[DFT-r2SCAN] intermetallic Fe₅Co₂(0001) surface (R3̄m): surface energy γ = 2.84 J m⁻²
[DFT-r2SCAN] Sc4HfN5 (I4/mmm): rigidity modulus = 178 GPa, Young modulus = 423 GPa
[DFT-HSE06] rhombohedral GeSe (R3m): theoretical smallest direct band-gap energy Eg,dir = 0.69 eV, theoretical fundamental gap including spin–orbit effects = 0.60 eV; vs experiment: GeSe (Pnma): smallest direct gap 1.15 eV (single crystal, room-temperature absorption); GeSe (orthorhombic): band gap 1.2 eV (approximate value)
[DFT-r2SCAN] Cu₃TiTe₄ (copper titanium telluride) (P4̄3m): volume = 26.0 Å^3/atom
[DFT-r2SCAN] Hf₅C₄N (R3̄m): compression modulus = 251 GPa
[DFT-r2SCAN] intermetallic Ta₄NiGa (I422): crystal density = 14.62 g/cm³, E_compound − E_competing phases = 35 meV/atom, E_coh = 6.80 eV per atom, DOS at the Fermi level = 0.91 per eV per atom
[DFT-r2SCAN] intermetallic CaCu₃Ga₂(101̄0) surface (P6/mmm): surface energy γ = 1.15 J m⁻²
[DFT-r2SCAN] HgCuTeI (Pna2₁), element: Cu: lowest r2SCAN phonon frequency among zone-center optical and cell-doubling modes = 13 cm-1
[Ziman's formula (on r2SCAN's electron-phonon coupling, with PBEsol's spin-orbit correction)] Ca₂Ir₂Si (calcium iridium silicide) (C2/c): (1/ρ)(dρ/dT) of the phonon-limited resistivity at room temperature in r2SCAN with any SOC correction = 0.375 % per K
[r2SCANh] BaZr5O11 (P21/c): optical dielectric constant = 3.89, lowest optical phonon frequency ω_opt(Γ) = 52 cm-1, highest Γ-point phonon frequency including LO–TO splitting = 827 cm-1
[DFT-r2SCAN] wurtz-stannite CdAg₂GeS₄: crystal density = 4.78 g/cm³, E_compound − E_competing phases = -10 meV/atom, E_coh = 3.26 eV per atom; vs experiment: density 4.8334 g/cm³ (orthorhombic, Pmn2_1, X-ray density)
[DFT-r2SCAN] intermetallic FeCo₆Ga₅ (Cmmm): rigidity modulus = 95 GPa, Young modulus = 243 GPa
[HSEsol, of the electrons alone, at long wavelengths] corundum-type indium(III) sulfide: birefringence magnitude = 0.034, refractive index (RI) = 2.743; vs experiment: In2S3 (γ, P-3m1): refractive index 3.06 (300 K, As-doped)
[DFT-r2SCAN] intermetallic Hf₃Sn (I4/mmm): crystal density = 12.48 g/cm³, E_compound − E_competing phases = 14 meV/atom, E_coh = 5.86 eV per atom, DOS at the Fermi level = 0.56 per eV per atom
[DFT-r2SCAN] MgInGaTe₄ (magnesium indium gallium telluride) (I4̄): ΔHf = -0.62 eV per atom
[r2SCAN, from the optical spectrum] MgZr4N5 (I4/m), wavelength: 633, thickness: 10: free-carrier plasma energy = 5.86 eV